First-principles data

Be3Zn3S5Se (P3m1), -2% biaxial strain in the (0001) plane
functional: r²SCAN
volume: 17.0 Å3/atom

Al2PAs (Pmc21), +0.5% uniaxial strain along [100]
functional: r²SCAN
volume: 21.7 Å3/atom

Ge4As3PSe4 (P1)
functional: r²SCAN+D3(BJ)
volume: 24.5 Å3/atom

MgSO4 (I41/amd)
functional: SG4
volume: 10.2 Å3/atom
expt.: MgSO4 (Pnma): volume = 11.35 Å³/atom (293 K, diffraction)

SrCaNCl (P63mc)
functional: r²SCAN+D4
volume: 20.8 Å3/atom

VAu (P4/nmm), at 16 GPa
functional: HSE
volume: 14.3 Å3/atom

Ga5AlP2As4 (R3)
functional: SCAN+rVV10
volume: 21.7 Å3/atom

MnSc2S2Se2 (P1)
functional: HSE
volume: 27.8 Å3/atom